CuGa5Se8 [P-42m, #111] by DFT (LDA) => energy of formation -0.54 eV/atom
Li4Mg2SiSn [Cmm2, #35] by WC (remark: doubtful: it includes the strain energy of another functional's geometry) => energy of formation -0.32 eV/atom
Ba2Sn2N3F3 [Cm, #8] by DFT-PBE => energy of formation -1.20 eV/atom
Ba2FeTaO6 [P4/mmm] by WC (remark: not the ground state; doubtful: it includes the strain energy of another functional's geometry) => energy of formation -2.62 eV/atom
ThO2 [Pnma, #62] by DFT-r2SCAN => energy of formation -4.07 eV/atom; vs measured: ThO2 (Fm-3m): formation enthalpy -4.238 eV/atom (298.15 K, quoted from Huber et al.)
Pb2SnTiO6 [P4/mmm, #123] by DFT-PBEsol => energy of formation -1.88 eV/atom
Eu3Ni2In7 [Cmmm, #65] by PBE+U => energy of formation -0.34 eV/atom
In3Al3N4P2 [P3m1, #156] by DFT (LDA) => energy of formation -0.50 eV/atom
GaAl2B3N6 [Amm2, #38] by DFT (LDA) (remark: doubtful: it includes the strain energy of another functional's geometry) => energy of formation -1.11 eV/atom
LaYNb2O8 [C2, #5] by DFT-PBE => energy of formation -3.15 eV/atom
WReO6 [Cmmm, #65] by revTPSS (remark: doubtful: it includes the strain energy of another functional's geometry) => energy of formation -1.67 eV/atom
BiSbO4 [Cmmm, #65] by DFT-r2SCAN => energy of formation -1.41 eV/atom
AlTaO4 [C2/m, #12] by MACE-MPA-0 (machine-learned potential) => energy of formation -3.11 eV/atom
ScAlN2 [I4_1/amd, #141] by DFT (LDA) => energy of formation -1.92 eV/atom
HfSiO4 [F-43m] by DFT-PBE => energy of formation -3.03 eV/atom; vs measured: HfSiO4 (hafnon (zircon structure), I41/amd): formation enthalpy -2050.6 kJ/mol, or -3.5422 eV/atom (298 K, drop solution calorimetry)
PbSiCSn [Cm, #8] by PET-OMat-S (machine-learned potential) => energy of formation 0.44 eV/atom
Ga2AlP2Sb [P3m1, #156] by DFT (LDA) => energy of formation -0.32 eV/atom
ZrGa12 [Fm-3m] by DFT-PBEsol => energy of formation 0.29 eV/atom
GeScInSe4 [I-4m2, #119] by DFT-PBE (remark: doubtful: it includes the strain energy of another functional's geometry) => energy of formation -0.71 eV/atom
ZrTiI8 [P2] by PBE+D3(BJ) => energy of formation -1.17 eV/atom
Sr2TiRuO6 [I4/m] by DFT-PBE => energy of formation -2.50 eV/atom
B2 HfRu [Pm-3m, #221] by RPBE => energy of formation -0.76 eV/atom; vs measured: formation enthalpy -183.6 kJ/mol (calorimetry)
MoSeTe [P-6m2], P-6m2 order with 7% unlike pairs by rev-vdW-DF2 => energy of formation -0.44 eV/atom
HfZrSiN3 [P3m1] by DFT (LDA) => energy of formation -1.50 eV/atom